crystal & space group & case & method & remark & result & observed \\
\hline
ZrGa2-type TiAl$_{2}$ & - & biaxially strained by -1% in the (100) plane & AM05 & - & atomic volume 15.3 Å^3/atom & unstrained TiAl2 (Cmmm): volume 16.09 Å³/atom (diffraction) \\
RbAgCdTe$_{2}$ & I$\bar{4}$m2, #119 & - & DFT (PBEsol) & - & lowest zone-center optical phonon frequency (negative if imaginary) 31.60 cm^-1 & - \\
NaAgPo & P4/nmm, #129 & - & PBEsol+D3(BJ)-ATM+SOC & - & atomic volume 24.8 Å^3/atom & - \\
Ti$_{3}$ZnAl$_{2}$ & P4/mmm, #123 & - & DFT (r2SCAN) & - & density of states N(E) averaged over approximately E$_{F}$ ± 0.4 eV 0.848 states/eV per atom & - \\
LaPdGe & P6$_{3}$/mmc, #194 & - & MACE-MPA-0 (machine-learned potential) & - & ΔE$_{f}$ -0.95 eV atom⁻¹ & - \\
NbVF6 & I4/mmm & -0.5% uniaxial strain along [110] & hybrid DFT (HSE06) & - & highest spin moment of any atom 2.391 μB; E$_{strained}$ − E$_{unstrained}$ 0.293 meV per atom; uniaxial stress (+ tensile, − compressive) -1.126 GPa & - \\
Rb2Na2MgZn3As4 & Fmm2 & at 4.5 GPa & hybrid DFT (HSE06) & without LO-TO splitting & highest Γ-point phonon frequency 321 cm^-1 & - \\
Mo$_{6}$SnPt & Pm$\bar{3}$, #200 & - & optB88-vdW & - & bulk elastic modulus 236 GPa & - \\
SrNiTeO$_{6}$ & P312, #149 & ε$_{biax}$ = +3.6% in the (0001) plane, all other strains zero & DFT (PBEsol) & - & E$_{strained}$ − E$_{unstrained}$ 31.72 meV per atom; average in-plane normal stress (+ tensile, − compressive) 9.968 GPa & - \\
NbMn$_{4}$Cd & F$\bar{4}$3m, #216 & - & hybrid DFT (HSE06) & without LO-TO splitting & highest Γ-point phonon frequency 382 cm^-1 & - \\
L10 TaIr & - & - & optB88-vdW & without LO-TO splitting & highest Γ-point phonon frequency 171 cm^-1 & - \\
Ag$_{3}$SO$_{4}$F & P$\bar{4}$3m, #215 & ε_[110] = -1%, uniaxial & r2SCAN+D4 & - & atomic volume 13.6 Å^3/atom & - \\
La3ZnIn2 & P4/mmm & +1.5% biaxial strain in the (001) plane & DFT (r2SCAN) & without LO-TO splitting & highest Γ-point phonon frequency 112 cm^-1 & - \\
GaAuBi$_{2}$ & R3m, #160 & - & vdW-DF & - & ΔE$_{f}$ 0.16 eV atom⁻¹ & - \\
SrHfNiAs$_{2}$ & I$\bar{4}$m2, #119 & - & PBEsol+DMFT & - & largest paramagnetic-state d-shell local moment at long times 0.039 μB; largest instantaneous d-shell magnetic moment 0.988 μB & - \\
SrMgAl$_{4}$ & P6/mmm, #191 & - & mBEEF & - & ΔE$_{f}$ -0.18 eV atom⁻¹ & - \\